{"formula": "Ni2AgCuIn8", "sg": "P422", "case": "Co substituting for Ni (site 2 of 2), 1 in 4", "xc": "DFT-PBEsol", "DOS near EF (about ±0.4 eV) [states/eV per atom]": 0.481}
{"formula": "Al4InP5", "sg": "I-4m2, no. 119", "case": "neutral Al-on-In antisite (Al(In)), 50-atom supercell, elemental reference states", "xc": "SCAN", "remark": "doubtful: it includes the strain energy of another functional's geometry", "E_form [eV]": -0.90}
{"formula": "GaIn5P4As2", "sg": "P-4m2, no. 115", "case": "Mg dopant on an In site (Mg(In)) (next to 2 As and 2 P), sublattice concentration 1/10", "xc": "DFT-r2SCAN", "energy of substitution [eV]": 0.18}
{"formula": "RhCa2(100) surface", "sg": "I4/mcm, no. 140", "case": "t_film = 10.4 Å", "xc": "r²SCAN+SOC", "DOS near EF (about ±0.2 eV) [states/eV per atom]": 0.515}
{"formula": "Mg2SeTe", "sg": "R-3m", "xc": "MACE-MPA-0 (machine-learned potential)", "incompressibility [GPa]": 52}
{"formula": "AlFe2Mo(110) surface", "sg": "Fm-3m, no. 225", "case": "t_film = 10.2 Å", "xc": "DFT-PBEsol", "remark": "not the ground state", "work function Φ [eV]": 4.81}
{"formula": "SnInAu", "sg": "F-43m, no. 216", "xc": "DFT-r2SCAN", "unit cell dimension a [Å]": 6.638}
{"formula": "AuCu3-type Pb3U(111) surface", "case": "t_film = 10.9 Å", "xc": "DFT-r2SCAN", "remark": "not the ground state", "total magnetic moment per atom [Bohr magnetons per atom]": 0.72}
{"formula": "HfSnO4", "sg": "P-421m", "case": "neutral Sn-on-Hf antisite, 24-atom cell, from the pure elements", "xc": "DFT-PBEsol", "E_form [eV]": 5.14}
{"formula": "AlWO4", "sg": "C2/m, no. 12", "xc": "HSEsol", "computed width of the largest electronic gap close to EF [eV]": 2.306, "computed energy gap between occupied and unoccupied states [eV]": 2.306}
{"formula": "Cd2Sr", "sg": "Imma, no. 74", "xc": "DFT-HSE06", "DOS near EF (about ±0.2 eV) [states/eV per atom]": 0.561}
{"formula": "CoRu3Y2Si4", "sg": "P-4m2, no. 115", "case": "Ir dopant on a Co site (Ir(Co)), sublattice concentration 1/4", "xc": "DFT-r2SCAN", "DOS near EF (about ±0.4 eV) [states/eV per atom]": 0.441}
{"formula": "ZnIr3(100) surface", "sg": "Imm2, no. 44", "case": "t_film = 4.1 Å", "xc": "DFT (LDA)", "remark": "doubtful: it includes the strain energy of another functional's geometry", "surface energy σ [J/m^2]": 3.52}
{"formula": "tellurium(IV) oxide(010) surface", "sg": "Ima2, no. 46", "case": "t_film = 13.1 Å", "xc": "DFT (LDA)", "computed minimum direct band gap [eV]": 2.685, "experiment": "bulk TeO2 (alpha-TeO2 (paratellurite), P41212): smallest direct gap 3.79 eV (powder, diffuse reflectance spectroscopy)"}
{"formula": "RhCo2", "sg": "P4/nmm", "case": "(001) surface, 10.4 Å film", "xc": "DFT-HSE06", "remark": "doubtful: it includes the strain energy of another functional's geometry", "surface energy σ [J/m^2]": 1.85}
{"formula": "Zr5RhZn4", "sg": "P4/mmm", "xc": "DFT-r2SCAN", "computed energy band gap [eV]": 0.00}
{"formula": "Hf5N4", "sg": "R-3m", "case": "C substituting for N (site 2 of 2), 1 in 16", "xc": "r²SCAN+rVV10", "DOS near EF (about ±0.4 eV) [states/eV per atom]": 0.391}
{"formula": "K3H2F(100) surface", "sg": "Immm, no. 71", "case": "t_film = 3.9 Å", "xc": "DFT-HSE06", "computed minimum direct band gap [eV]": 3.875}
{"formula": "SnAuPd4As2", "sg": "Immm, no. 71", "xc": "PET-MAD-S 1.6 (machine-learned potential)", "incompressibility [GPa]": 121}
{"formula": "K2NiF4", "sg": "I4/mmm", "case": "(001) surface, 13.0 Å film", "xc": "DFT-HSE06", "remark": "not the ground state", "surface energy σ [J/m^2]": 0.19}
{"formula": "Rh3Li2NaS6", "sg": "R-3, no. 148", "xc": "SOGGA", "polycrystalline longitudinal sound velocity [km s⁻¹]": 5.239, "isotropic aggregate VS [km s⁻¹]": 2.881, "Debye temperature from elastic constants [K]": 379.3}
{"formula": "WTa2B6", "sg": "R-3m, no. 166", "xc": "DFT-PBEsol", "polycrystalline longitudinal sound velocity [km s⁻¹]": 6.688, "isotropic aggregate VS [km s⁻¹]": 3.825, "Debye temperature from elastic constants [K]": 609.5}
{"formula": "W2Nb2S5Te3", "sg": "Pm, no. 6", "case": "Ta dopant on a Nb site (Ta(Nb)) (4-fold site), sublattice concentration 1/4", "xc": "rVV10", "energy of substitution [eV]": 0.13}
{"formula": "NiCoZr2(010) surface", "sg": "P2_1/m, no. 11", "case": "t_film = 8.0 Å", "xc": "TASK", "work function Φ [eV]": 3.52}